| compound | space group | system | functional | remark | work function Φ [eV] | measured |
|---|---|---|---|---|---|---|
| Al1 Sc3 | - | slab cut parallel to the (111) plane, ~10 Å thick, outermost Sc replaced by Zr | MS2 | - | 4.08 | - |
| Mo1 Nb3 S8 | Cm | two-dimensional (2D) nanosheet, 1-layer slab | rev-vdW-DF2 | - | 6.23 | - |
| In3 Ni2 | P$\bar{3}$m1 | (0001) surface plane, t$_{film}$ = 10.7 Å | DFT (PBE) | - | 4.12 | - |
| Ag1 Co1 | P$\bar{6}$m2 | (11$\bar{2}$0) surface plane, t$_{film}$ = 8.1 Å | RPBE | - | 3.78 | - |
| Nb2AsP | Imm2 | (010) surface, 5.1 Å film | DFT (PBE) | - | 4.39 | - |
| Mo1 Na1 O2 | R$\bar{3}$m | (11$\bar{2}$0) surface plane, t$_{film}$ = 7.1 Å | DFT (PBEsol) | - | 2.46 | - |
| In1 Ni2 Sc2 | P4/mbm | (100) surface plane, t$_{film}$ = 7.1 Å | DFT (PBEsol) | - | 3.46 | - |
| beta-CoAl | - | (110) surface plane, t$_{film}$ = 8.1 Å | DFT (PBE) | - | 4.85 | - |
| L21 TiAlRu$_{2}$ | - | (110) surface plane, t$_{film}$ = 6.4 Å | DFT (PBE) | - | 4.61 | - |
| Ge2 Zr1 | Cmcm | (010) surface plane, t$_{film}$ = 7.4 Å | DFT (PBEsol) | - | 4.12 | - |
| B2 CoFe | Pm$\bar{3}$m | (110) surface plane, t$_{film}$ = 11.9 Å | DFT (PBEsol) | - | 4.96 | - |
| Mo1 Si4 Ti1 | P2/c | (001) surface plane, t$_{film}$ = 11.8 Å | DFT (PBEsol) | - | 4.80 | - |
| α-Ta | - | (001) surface plane, t$_{film}$ = 8.2 Å | rVV10 | - | 4.16 | work function = 4.15 eV (single crystal, (001) face) |
| N2 Ti1 V1 | P4/mmm | (110) surface plane, t$_{film}$ = 8.3 Å | DFT-LDA | - | 3.74 | - |
| S4 Sn1 Ta1 | - | Bi atom occupying a Ta lattice site (BiTa) in a sheet, 1 out of 6 | DFT (PBEsol) | - | 5.53 | - |
| C1 Cl1 La2 | R$\bar{3}$m | (11$\bar{2}$0) surface plane, t$_{film}$ = 5.7 Å | DFT (PBE) | - | 1.77 | - |
| Ir2 Ni1 Si6 | I4/mmm | (100) surface plane, t$_{film}$ = 5.9 Å | vdW-DF-cx | - | 4.79 | - |
| Fe3 Pt1 | - | slab cut parallel to the (111) plane, ~11 Å thick, outermost Fe replaced by Mn | revPBE | - | 4.42 | - |
| Fe1 S1 | P4/nmm | two-dimensional (2D) nanosheet, 4 ML | PBE+D3(BJ) | doubtful | 4.82 | - |
| Nb1 P1 Se1 | Immm | (100) surface plane, t$_{film}$ = 3.4 Å | DFT (PBEsol) | - | 4.35 | - |
| TaSTe | I-4m2 | (001) surface, 15.7 Å film | DFT (PBEsol) | - | 4.74 | - |
| Ni1 Pt1 Si2 | - | slab cut parallel to the (010) plane, thickness ≈ 12 Å, indices referred to the ordered cell, Co substituted for the outermost Pt | DFT (PBE) | - | 4.62 | - |
| GeSSe | P3m1 | sheet, 2 layers | DFT-LDA | doubtful | 5.81 | - |
| TaS2 | R-3m | sheet, 1 layer | PBE+D3(BJ) | - | 5.02 | TaS2 (P63/mmc): work function = 5.6 eV |
| Heusler AuAgZn$_{2}$ | - | (110) surface plane, t$_{film}$ = 8.8 Å | WC | - | 4.81 | - |
| Ru4Cu3Al3 | C2/m | (100) surface, 7.3 Å film | DFT (PBEsol) | doubtful: the cells may differ in a second way, such as a distortion that only some of them made, so their differences needn't come from the stated change | 4.11 | - |
| LaCoSi | - | (100) film, about 8 Å thick (on the ordered crystal's own axes), with Ga for the outermost Si | DFT-LDA | - | 3.24 | - |
| 1T-PdTe$_{2}$ | - | (10$\bar{1}$0) surface plane, t$_{film}$ = 7.1 Å | DFT (PBE) | - | 4.79 | - |
| η2-AlCu | - | (010) surface plane, t$_{film}$ = 4.0 Å | DFT (r2SCAN) | - | 4.70 | - |
| Hf2Zr3N5 | Immm | (010) surface, 6.8 Å film | DFT (PBEsol) | - | 2.23 | - |
| TaNb3O8 | Cmmm | (010) surface, 10.4 Å film | DFT (PBEsol) | - | 3.79 | - |
| PdZn | - | (101) film, about 9 Å thick, with Hg for the outermost Zn | RPBE | - | 4.35 | - |